Computed values

When a (10-10) film of AuAgSn2 (about 7 Å thick, with Si for the outermost Sn) is calculated with LDA, the work function is 4.76 eV. Experimentally, TaSe2 (P63/mmc) has a work function of 5.5 eV (film, 4 layers, in-situ ultraviolet photoemission). We ran LDA on an atomically thin sheet of 4Hc-TaSe2 (P6_3mc, no. 186) (layer count 2) and found that its work function is 5.69 eV. When the (100) surface of ordered W0.5Mo0.5Si2 (C2/m, no. 12) (d_slab = 3.9 Å) is calculated with PBEsol, the work function is 4.46 eV. When the (001) surface of NbTa2C3 (Immm, no. 71) (d_slab = 14.1 Å) is calculated with r2SCAN, the work function is 4.03 eV.